First-principles data

Compound & Symmetry & Case & Functional & Remark & Result & experiment \\
\hline
BaFeTeO6 & P312 & (11-20) surface, 7.6 Å film & HISS & - & magnetic moment 0.44 μB/atom & - \\
V$_{8}$Al & C2/m & - & r²SCAN & - & lattice constant a 9.462 Å; lattice constant b 8.957 Å; lattice constant c 3.041 Å; density 5.912 g/cm³; mean distance to the nearest neighbour 2.546 Å; mean distance from Al to its 14 nearest neighbours 2.814 Å & - \\
NiAs-type BaO & P63/mmc & Gd substituting for Ba, 1 in 18 & PBEsol & - & lattice constant a 3.727 Å; lattice constant c 6.493 Å; mean distance from the doped site to its 6 nearest neighbours 2.385 Å; change in volume per atom -1.708 % & - \\
Hf$_{5}$S$_{8}$Se$_{2}$ & C2/m & 2D sheet, 2 layers & rVV10 & - & ionization potential 6.20 eV & - \\
YAgIn$_{5}$ & P4/mmm & Cd-for-Ag substitution, 1 in 4 & HSE06 & - & density of states within about 0.4 eV of the Fermi level 0.342 states/eV per atom & - \\
MnSbS$_{2}$Br & C2/m & Cr-for-Mn substitution (next to 4 Br and 2 S), 25% Cr & PBEsol & doubtful: the moment doesn't fit the electron count, so bands are partly filled on this k-mesh & net spin moment of the cell 18.77 μB; largest spin moment on one atom 4.296 μB & - \\
4H-AgI & P63mc & sheet, 2 layers & HSE06+D3 & - & calculated smallest direct gap 2.896 eV; hole mass (harmonic mean over directions) 0.526 m_e & bulk AgI (wurtzite, P63mc): band gap 2.8 eV (300 K) \\
Ba$_{4}$SbTe$_{2}$Br & I4/mmm & - & MACE-MPA-0 (machine-learned potential) & - & bulk modulus 25 GPa & - \\
BaZrP2 & R-3m & neutral Zr vacancy, 28-atom cell & r²SCAN & doubtful: the average over energy may be far from the value at the Fermi level itself, and can even change the other way & density of states within about 0.4 eV of the Fermi level 0.478 states/eV per atom & - \\
Pt$_{3}$Ag$_{5}$ & P4/mmm & - & HSE06 & - & density of states within about 0.2 eV of the Fermi level 0.521 states/eV per atom & - \\
(11-20)-oriented Pt$_{2}$NiGe$_{4}$ surface & R-3m & 3.9 Å film & PBEsol & - & density of states within about 0.2 eV of the Fermi level 0.618 states/eV per atom & - \\
Zr$_{6}$AlTe$_{2}$ & P31m & - & r2SCAN+SOC & - & density of states within about 0.4 eV of the Fermi level 0.721 states/eV per atom & - \\
BaNb$_{2}$O$_{6}$ & C2/m & - & HSE06 & - & volume 15.6 Å³/atom & BaNb2O6 (P21/c): volume 13.86 Å³/atom (diffraction) \\
K$_{2}$Hg$_{2}$AsSb & P3m1 & neutral antisite As on the Sb sublattice, 24-atom cell, from the pure elements & r²SCAN & doubtful & formation energy -0.08 eV & - \\
YSc2Cu & Cmcm & (110) surface, 8.5 Å film & r²SCAN & - & surface energy 1.44 J/m2 & - \\
FeRh4 & I4/mmm & (101) surface, 7.9 Å film & r²SCAN & not the ground state; doubtful & calculated band gap 0.00 eV & - \\